Ga$_2$LiPd (Fm$\bar{3}$m) by DFT (LDA) => stiffness matrix element C44 73.95 GPa, Poisson's ratio (Voigt–Reuss–Hill average) 0.361
B2 CoGa by DFT (r2SCAN) => stiffness matrix element C44 125.6 GPa, Poisson's ratio (Voigt–Reuss–Hill average) 0.319, polycrystalline longitudinal sound velocity 5.815 km s⁻¹, polycrystalline shear wave velocity 3.001 km s⁻¹, Debye temperature (elastic) 443.2 K
As$_2$HgO$_6$ (P$\bar{3}$1m) by PET-OMAD-S (machine-learned potential) => stiffness matrix element C44 18.94 GPa, Poisson's ratio (Voigt–Reuss–Hill average) 0.355, polycrystalline longitudinal sound velocity 5.177 km s⁻¹, polycrystalline shear wave velocity 2.454 km s⁻¹, Debye temperature (elastic) 362.1 K
Al$_2$NP (P$\bar{4}$m2) by PET-OMAD-S (machine-learned potential) => stiffness matrix element C44 78.44 GPa, Poisson's ratio (Voigt–Reuss–Hill average) 0.272, Vickers hardness predicted by an empirical model 9.985 GPa, polycrystalline longitudinal sound velocity 8.715 km s⁻¹, polycrystalline shear wave velocity 4.878 km s⁻¹, Debye temperature (elastic) 658.7 K
N$_2$ScY (P4/nmm) by DFT (PBEsol) => stiffness matrix element C44 138.1 GPa, Poisson's ratio (Voigt–Reuss–Hill average) 0.197, polycrystalline longitudinal sound velocity 8.393 km s⁻¹, polycrystalline shear wave velocity 5.154 km s⁻¹, Debye temperature (elastic) 723.1 K
1T-PdTe$_2$ by PET-OMAD-S (machine-learned potential) => stiffness matrix element C44 30.62 GPa, Poisson's ratio (Voigt–Reuss–Hill average) 0.336, polycrystalline longitudinal sound velocity 3.663 km s⁻¹, polycrystalline shear wave velocity 1.822 km s⁻¹, Debye temperature (elastic) 211.8 K [experiment: Debye temperature = 207 K (CdI2-type 1T, single crystal, calorimetric, specific heat)]
KLi$_2$Sb (Fm$\bar{3}$m) by DFT (PBEsol) => stiffness matrix element C44 12.20 GPa, Poisson's ratio (Voigt–Reuss–Hill average) 0.247, polycrystalline longitudinal sound velocity 3.872 km s⁻¹, polycrystalline shear wave velocity 2.245 km s⁻¹, Debye temperature (elastic) 262.2 K
Ga2PN (P-4m2) by PET-OMAD-S (machine-learned potential) => stiffness matrix element C44 79.81 GPa, Poisson's ratio (Voigt–Reuss–Hill average) 0.258, Vickers hardness predicted by an empirical model 9.950 GPa, polycrystalline longitudinal sound velocity 6.369 km s⁻¹, polycrystalline shear wave velocity 3.635 km s⁻¹, Debye temperature (elastic) 483.9 K
N$_2$SiW (P3m1) by PET-OMAD-S (machine-learned potential) => stiffness matrix element C44 120.4 GPa, Poisson's ratio (Voigt–Reuss–Hill average) 0.286, polycrystalline longitudinal sound velocity 6.885 km s⁻¹, polycrystalline shear wave velocity 3.769 km s⁻¹, Debye temperature (elastic) 573.3 K
AsBrSr$_2$ (R$\bar{3}$m) by PET-MAD-S 1.6 (machine-learned potential) => stiffness matrix element C44 19.61 GPa, Poisson's ratio (Voigt–Reuss–Hill average) 0.232, polycrystalline longitudinal sound velocity 3.692 km s⁻¹, polycrystalline shear wave velocity 2.182 km s⁻¹, Debye temperature (elastic) 224.3 K
NbTa (Pm$\bar{3}$m) by DFT (r2SCAN) => stiffness matrix element C44 45.05 GPa, free-carrier plasma energy averaged over all directions 9.017 eV, (ρλ)_avg over directions 4.137 10⁻¹⁶ Ω m², Poisson's ratio (Voigt–Reuss–Hill average) 0.380, polycrystalline longitudinal sound velocity 4.497 km s⁻¹, polycrystalline shear wave velocity 1.980 km s⁻¹
CsCl-type FeTi by DFT (PBEsol) => stiffness matrix element C44 75.88 GPa, Poisson's ratio (Voigt–Reuss–Hill average) 0.293, polycrystalline longitudinal sound velocity 7.035 km s⁻¹, polycrystalline shear wave velocity 3.807 km s⁻¹, Debye temperature (elastic) 547.2 K [experiment: C44 = 74.9 GPa (B2 (CsCl type), ultrasonic resonance and velocity), Debye temperature = 529 K (CsCl type, Mossbauer lattice temperature from 78-295 K slope, bare Fe atom mass assumed, 57Fe Mossbauer recoil-free fraction)]
InLi$_2$Pd (F$\bar{4}$3m) by DFT (PBEsol) => stiffness matrix element C44 43.76 GPa, Poisson's ratio (Voigt–Reuss–Hill average) 0.351
fcc La by DFT (r2SCAN) => stiffness matrix element C44 14.56 GPa, Poisson's ratio (Voigt–Reuss–Hill average) 0.299, polycrystalline longitudinal sound velocity 2.405 km s⁻¹, polycrystalline shear wave velocity 1.286 km s⁻¹, Debye temperature (elastic) 128.5 K [experiment: C44 = 18 GPa (fcc, single crystal, 298 K, metastable fcc phase), Poisson's ratio = 0.28 (fcc, polycrystal, derived from measured elastic moduli), Debye temperature = 139 K (β, A1); La (α, P63/mmc): longitudinal speed of sound = 2770 m/s, transverse speed of sound = 1540 m/s]
TaVC (P3m1) by PET-OMat-S (machine-learned potential) => stiffness matrix element C44 72.59 GPa, Poisson's ratio (Voigt–Reuss–Hill average) 0.312, polycrystalline longitudinal sound velocity 5.663 km s⁻¹, polycrystalline shear wave velocity 2.959 km s⁻¹, Debye temperature (elastic) 425.0 K
SiSn (P-6m2) by PET-OMAD-S (machine-learned potential) => stiffness matrix element C44 26.12 GPa, Poisson's ratio (Voigt–Reuss–Hill average) 0.278, Vickers hardness predicted by an empirical model 4.487 GPa, polycrystalline longitudinal sound velocity 4.615 km s⁻¹, polycrystalline shear wave velocity 2.558 km s⁻¹, Debye temperature (elastic) 283.4 K